First-principles data

| formula | space group | system | expt. | functional | result |
|---|---|---|---|---|---|
| HfOSe | P4/nmm, no. 129 | - | - | r2SCAN+rVV10 | E$_{form}$ -2.65 eV atom⁻¹ |
| antiperovskite La3InO | Pm-3m | - | - | r2SCAN+rVV10 | density ρ 7.01 g/cm^3; energy relative to competing phases -75 meV atom⁻¹; cohesive energy 5.26 eV atom⁻¹; total DOS at the Fermi energy 0.52 per eV per atom |
| Cr³⁺:Rb$_2$NaInF$_6$ | - | - | - | VASP and PySCF (embedded CASSCF) | ²E_g energy level 2.444 eV; ⁴T_2 absorption 1.721 eV; emission photon energy 1.385 eV |
| GaBe$_4$AsTe$_4$ | R3m, no. 160 | - | - | HSE06 | calculated energy band gap 2.13 eV |
| half-Heusler SnAuLu | - | - | volume = 23.58 Å³/atom (diffraction) | r2SCAN+rVV10 | average volume per atom 23.7 Å³/atom |
| marcasite FeS2 | Pnnm | - | - | HSE06 | calculated smallest valence-to-conduction band separation at the same k-point 2.91 eV |
| CaHBr | P4/nmm, no. 129 | - | density = 3.38 g/cm³ (PbClF type, 298 K) | r²SCAN | density ρ 3.32 g/cm^3; energy relative to competing phases -36 meV atom⁻¹; cohesive energy 3.45 eV atom⁻¹ |
| complex of four-coordinated F with neighboring Ge and Mg atoms in ZrO$_2$ under Δμ(O) = −3 eV conditions | - | - | - | VASP (HSE06 single points, Freysoldt) | energy depth of the first captured electron 1.17 eV; optical trap depth of the first electron 2.72 eV |
| SnZrSe$_3$ | Pnma, no. 62 | (101)-oriented surface | - | r2SCAN+rVV10 | surface energy σ 0.25 J/m² |
| PbCl$_2$ | Fm$\bar{3}$m, no. 225 | - | PbCl2 (orthorhombic, Pnma): band gap = 4.86 eV (5 K, from n=1 and n=2 excitons, assumed hydrogenic, exciton series) | r²SCAN | calculated energy band gap 3.83 eV |
| Ga$_2$NiLa | Cmcm, no. 63 | - | - | PBEsol | calculated energy band gap 0.00 eV |
| Os/Co$_4$/Zn$_2$ (ε = −2.5%) | - | - | - | PBEsol | elastic energy of the magnetic layer and cap 1.88 J/m² |
| AlSc$_3$O$_6$ | R$\bar{3}$, no. 148 | - | - | HSE06 | calculated energy band gap 6.29 eV |
| YRuSi | Pnma | - | - | r²SCAN | density ρ 6.76 g/cm^3; energy relative to competing phases 19 meV atom⁻¹; cohesive energy 5.89 eV atom⁻¹; total DOS at the Fermi energy 0.78 per eV per atom |
| Pd$_2$Ni$_3$Sb$_6$ | P$\bar{3}$m1, no. 164 | (0001)-oriented surface | - | RPBE | RPBE ΔE$_{ads}$(*C) 4.07 eV; *CH$_3$ adsorption energy ΔE from RPBE 0.84 eV; RPBE ΔΔE_ads (C − CH$_3$) 3.23 eV |
| cubic perovskite RbMgF3 | Pm-3m | - | - | an estimate of Eu²⁺'s light (r2SCAN+U ΔSCF and a learned potential's force constants) | estimated Eu²⁺ emission bandwidth at 300 K 124 meV |
| ordered Sr$_{0.2}$Ca$_{0.8}$O | I4/m, no. 87 | - | - | GW (G0W0 from r2SCAN) | calculated energy band gap 6.27 eV |
| Ir$_3$Ni$_2$Y | P6/mmm, no. 191 | - | - | r²SCAN | E$_{form}$ -0.44 eV atom⁻¹ |
| TlMg2H2F7 | Amm2 | - | - | HSE06 | calculated smallest valence-to-conduction band separation at the same k-point 5.28 eV |
| WLiRbO$_4$ | I$\bar{4}$, no. 82 | - | - | r²SCAN | optical dielectric constant calculated with r2SCAN 2.45 |
| ordered Rb$_{0.375}$K$_{0.625}$NbN$_2$ | P1, no. 1 | - | - | r²SCAN | magnetic moment 0.00 μ_B/atom |
| MgSrGe | Pnma, no. 62 | - | - | r²SCAN | average volume per atom 25.8 Å³/atom |
| Lu5Ir2 | C2/c | - | - | r²SCAN | magnetic moment 0.00 μ_B/atom |
| BePtSr | P2$_1$3, no. 198 | (100)-oriented surface | - | r2SCAN+rVV10 | workfunction 2.63 eV |